{"formula": "InIrZnZr", "sg": "F4̄3m, cubic", "case": "-1% uniaxial strain along [110]", "xc": "r²SCAN", "remark": "doubtful: differences from other cells or methods may come from unequal k-meshes, smearings or other settings; without LO-TO splitting", "highest zone-center phonon [cm-1]": 197}
{"formula": "AcInF6", "sg": "R-3m", "case": "at 8 GPa", "xc": "PBEsol", "remark": "without LO-TO splitting", "highest zone-center phonon [cm-1]": 597}
{"formula": "AgInSe₂", "sg": "R3̄m, rhombohedral", "observed": "AgInSe2 (I-42d): highest zone-centre phonon = 219 cm⁻¹ (single crystal, polarised far-infrared reflectivity at room temperature)", "xc": "HSE06", "remark": "without LO-TO splitting", "highest zone-center phonon [cm-1]": 180}
{"formula": "HfZrSnSe6", "sg": "P312", "xc": "rVV10", "remark": "without LO-TO splitting", "highest zone-center phonon [cm-1]": 218}
{"formula": "BaCl₆LaNa", "sg": "P3, trigonal", "case": "on the lattice of NaBaLaBr6", "xc": "MACE-MPA-0 (machine-learned potential)", "remark": "without LO-TO splitting", "highest zone-center phonon [cm-1]": 187}
{"formula": "Cu2ThSb2", "sg": "P-3m1", "xc": "LDA", "remark": "without LO-TO splitting", "highest zone-center phonon [cm-1]": 225}
{"formula": "Ta2Nb", "sg": "I4/mmm", "xc": "HSE06", "remark": "without LO-TO splitting", "highest zone-center phonon [cm-1]": 185}
{"formula": "As₂In₇Sb₅", "sg": "R3m, rhombohedral", "xc": "r²SCAN", "remark": "without LO-TO splitting", "highest zone-center phonon [cm-1]": 209}
{"formula": "L12 Ni₃Pd", "sg": "Pm3̄m, cubic", "xc": "HSE06", "remark": "without LO-TO splitting", "highest zone-center phonon [cm-1]": 239}
{"formula": "Au₃Cs₃F₃KRb₂", "sg": "Cm, monoclinic", "xc": "PBEsol", "remark": "without LO-TO splitting", "highest zone-center phonon [cm-1]": 197}
{"formula": "BeFH", "sg": "I2₁2₁2₁, orthorhombic", "case": "-1% biaxial strain in the (100) plane", "xc": "r²SCAN", "remark": "without LO-TO splitting", "highest zone-center phonon [cm-1]": 2064}
{"formula": "LuSe₄Ta", "sg": "P2/c, monoclinic", "case": "-2% uniaxial strain along [010]", "xc": "PBEsol", "remark": "without LO-TO splitting", "highest zone-center phonon [cm-1]": 268}
{"formula": "CGe₃Si₄", "sg": "P4̄m2, tetragonal", "xc": "PBEsol", "remark": "without LO-TO splitting", "highest zone-center phonon [cm-1]": 541}
{"formula": "RbPtO6I", "sg": "P312", "xc": "PBEsol", "remark": "without LO-TO splitting", "highest zone-center phonon [cm-1]": 644}
{"formula": "LaO₆PbSrTa", "sg": "Cm, monoclinic", "case": "on the lattice of BaSrLaTaO6", "xc": "PBEsol", "remark": "without LO-TO splitting", "highest zone-center phonon [cm-1]": 744}
{"formula": "CdGa₄SSb₄", "sg": "R3m, rhombohedral", "xc": "PET-OMAD-S (machine-learned potential)", "remark": "without LO-TO splitting", "highest zone-center phonon [cm-1]": 321}